According to AM05, Ag2AlGaS2Te2 (C2) has a volume of 25.5 Å³ per atom.
According to hybrid DFT (HSE06), v_{Lu}^0 (site 2 of 2) in Lu2Te3 (Fddd) (40-atom cell) (remark: doubtful) has a M_tot per cell of 0.250 Bohr magnetons and a maximum spin magnetic moment on a single atom of 0.034 Bohr magnetons.
At the r2SCAN+SOC level, Y_{Ca} (next to 4 Ca and 12 Pt) in Pt8LaCa3 (Cm) (1 in 9) shows an average DOS within approximately ±0.4 eV of the Fermi level of 0.568 states/eV per atom.
According to GAM, the CrLaS3(001) surface (Pnma) (19.4 Å film) has a magnetization M of 0.60 μ_B/atom.
At the MACE-MPA-0 (machine-learned potential) level, BeCs2O2 (C2/m) shows a lowest zone-center optical phonon frequency (negative if imaginary) of 52.11 1/cm.
At the DFT-PBEsol level, Cu3Sb (Pm-3m) shows an average DOS within approximately ±0.4 eV of the Fermi level of 0.290 states/eV per atom.
At the DFT-PBEsol level, PtSrPoO6 (P312) (remark: without LO-TO splitting) shows a maximum zone-center phonon frequency (no LO-TO splitting) of 634 1/cm.
According to rVV10, As3SeS2Cl3 (R3) has a K_0 of 33 GPa.
As measured, LaSe (Fm-3m) has a volume of 27.82 Å³/atom (diffraction). According to DFT (r2SCAN), rock salt LaSe has a volume of 28.5 Å³ per atom.
At the DFT-PBEsol level, Y4CBiSb (Cmcm) shows a ΔH_f of -0.80 eV atom⁻¹.
At the HISS level, the AgMg3Ba4(110) surface (P4/mmm) (11.9 Å film) shows an average DOS within approximately ±0.2 eV of the Fermi level of 0.815 states/eV per atom.
According to r2SCAN+SOC, the Cu2Ti3Hf(110) surface (P4mm) (8.4 Å film) (remark: doubtful: it includes the strain energy of another functional's geometry) has a surface energy of 2.12 J/m².